DFT results

Formula & Symmetry & measured & Method & Result \\
\hline
MnGeP2 & I-42d & - & rVV10 & spin moment of Mn 3.33 μB \\
AgZr2 & I4/mmm & a = 3.246, c = 12.004 Å (X-ray powder diffraction) & r2SCAN-L & lattice constant a 3.265 Å; lattice constant c 12.096 Å \\